First-principles data

* cubic BaZrO3 (Pm-3m): RPBE mean atomic volume 15.5 Å³ per atom; vs measured: volume = 14.73 Å³/atom (diffraction)
* Ge3 Mo5 (No. 193): DFT-PBE mean atomic volume 15.5 Å³ per atom